Calculated properties

Within DFT-PBE, the (110) surface of GeSiO4 in C2221 (15.2 Å film) is found to have a surface formation energy of 0.90 J m-2.
The neutral H interstitial (Hᵢ) in HfTaNbC₃ in P3m1 (24-site supercell) was studied in DFT-PBEsol, where its electronic DOS in a window of about ±0.4 eV centered on the Fermi energy equals 0.279 states/eV per atom.
A sheet of Pt2STe in R3m (1 layer) was studied in PBE+D3(BJ), where its cleavage energy equals 0.95 J m-2.
Within LAK, YF₃ in Pm3̄m is found to have a calculated maximum bandgap in the neighbourhood of the Fermi energy of 7.434 eV and a calculated E_LUMO − E_HOMO of 7.434 eV.
Sn₂SiGe₃ in P3m1 was studied in optB88-vdW, where its electronic DOS in a window of about ±0.4 eV centered on the Fermi energy equals 0.080 states/eV per atom.
Within PET-OMAD-S (machine-learned potential), the (0001) surface of WRu3 in P63/mmc (8.6 Å film) is found to have a surface formation energy of 2.71 J m-2.
alpha-Ga₂O₃(0001) (6.7-Å-thick slab) was studied in DFT-PBEsol, where its ionization potential (IP) equals 7.21 eV.
RbSnCl₃ in P2₁/m was studied in DFT-PBEsol, where its average distance d_avg from Sn to the 3 nearest atoms equals 2.527 Å.
CoNi₂Si₆ in Immm was studied in DFT-PBE, where its ΔE_f equals -0.41 eV per atom.
Within DFT (LDA), a neutral Se-on-Sn antisite (SeSn) in SnPt₂Se₆ in R3̄ (36-atom host supercell, chemical potentials taken from the elemental phases) (remark: doubtful: it includes the strain energy of another functional's geometry) is found to have a defect formation energy of 1.70 eV.
Within DFT (r2SCAN), Ti substituting for Hf in HfZr3N4 in Cmmm (1 in 4) is found to have an electronic DOS in a window of about ±0.4 eV centered on the Fermi energy of 0.325 states/eV per atom.
Within PBE0@PBE, a neutral Ga-on-In antisite (GaIn) (site 3 of 4) in ordered In₀.₈Ga₀.₂P in Cm (30-site supercell) is found to have a calculated maximum bandgap in the neighbourhood of the Fermi energy of 1.714 eV and a calculated E_LUMO − E_HOMO of 1.714 eV. Experiment gives undoped In0.8Ga0.2P (alloy, F-43m) a band gap of 1.54 eV (single crystal, 300 K, direct, absorption).
zinc-blende AlN(110) (18.5-Å-thick slab) was studied in DFT-PBE, where its ionization potential (IP) equals 5.59 eV. Measurements on AlN (P63mc) find an ionisation energy of 9.5 eV (air-exposed epitaxial film, unchanged after sputter and anneal, synchrotron ARUPS).
Within PBE+D3, a neutral vacancy on the Se sublattice (VSe) (site 4 of 6) in BiSbSe₂ in P3m1 (36-site supercell) is found to have a calculated maximum bandgap in the neighbourhood of the Fermi energy of 0.252 eV and a calculated E_LUMO − E_HOMO of 0.252 eV.
A 2D sheet of alpha-PbO (1 monolayer) was studied in DFT (LDA), where its cleavage energy equals 0.34 J m-2.
A 2D sheet of Bi₂Te₃ in R3̄m (2 ML) was studied in r2SCAN+D3(BJ) (remark: doubtful: it includes the strain energy of another functional's geometry), where its cleavage energy equals 0.28 J m-2.
A neutral vacancy on the O sublattice (VO) (site 1 of 2) in CuAlTi₂O₆ in R3 (40-site supercell) was studied in hybrid DFT (HSE06), where its calculated maximum bandgap in the neighbourhood of the Fermi energy equals 1.952 eV and its calculated E_LUMO − E_HOMO equals 1.952 eV.
Within DFT-PBEsol, Al₃P₂As in Cm is found to have a ρ of 2.830 g cm⁻³, an avg. NN distance r_NN of 2.385 Å, an a-axis lattice constant of 14.53 Å, a b-axis length of 3.916 Å, a cell length c of 9.337 Å and a β (conventional cell) of 105.7 °.
Within DFT (LDA), InSc₂N₃(101̄0) in P3̄m1 (11.2-Å-thick slab) is found to have a calculated smallest direct gap of 0.427 eV.
Within DFT (r2SCAN), the (110) surface of TiSiGe in F222 (6.4 Å film) is found to have a calculated band gap of 0.00 eV.
Within DFT-PBEsol, a neutral vacancy on the N sublattice (VN) in rock-salt ScN (32-site supercell) is found to have an avg. 1NN radial relaxation around the defect (+ outward, − inward) of 0.073 Å and a largest host-atom relaxation distance of 0.073 Å.
The (100) surface of In4GaBi5 in I-4m2 (9.6 Å film) was studied in DFT (r2SCAN), where its calculated smallest direct gap equals 0.219 eV.
Within DFT-PBEsol, InAl2P2As in Imm2 is found to have a K_0 of 76 GPa.
Within rev-vdW-DF2, CoIrCl₆ in C2 is found to have a ΔE_f of -0.73 eV per atom.
YP(001) in Fm3̄m (16.8-Å-thick slab) was studied in rev-vdW-DF2 (remark: doubtful: it includes the strain energy of another functional's geometry), where its surface formation energy equals 0.96 J m-2.
Ga substituting for Al (next to 8 Al and 4 Cu) in Cu2Al5 in P-1 (1 in 25) was studied in PET-OMat-S (machine-learned potential), where its substitution energy equals 0.19 eV.
Within DFT (LDA), a 2D sheet of Pt₃S₂Se₄ in C2/m (1 monolayer) is found to have an E_vac − E_CBM of 4.67 eV.
Within DFT (r2SCAN), RbYS2 in R-3m is found to have an atomic volume of 27.4 Å^3/atom. Measurements on it find a volume of 26.95 Å³/atom (302 K, diffraction).
ordered Si₀.₅Sn₀.₅(010) in Imm2 (H-passivated thin film, t = 3.7 Å) was studied in DFT (r2SCAN), where its calculated band gap equals 1.90 eV.
Within r2SCAN+SOC, NbReSi in P31m is found to have an electronic DOS in a window of about ±0.4 eV centered on the Fermi energy of 0.541 states/eV per atom.
Within PBE+D3(BJ), S substituting for Se in 1T-PtSe2 in P-3m1 (1 in 18) is found to have an a-axis lattice constant of 3.758 Å, a cell length c of 4.831 Å, a mean distance between the dopant and its 3 nearest neighbours of 2.422 Å and a lattice volume change on a per-atom basis of -0.569 %.
ordered Ga₀.₅Al₀.₅P(112̄0) in R3m (5.8-Å-thick slab) was studied in DFT-PBE, where its ionization potential (IP) equals 5.58 eV.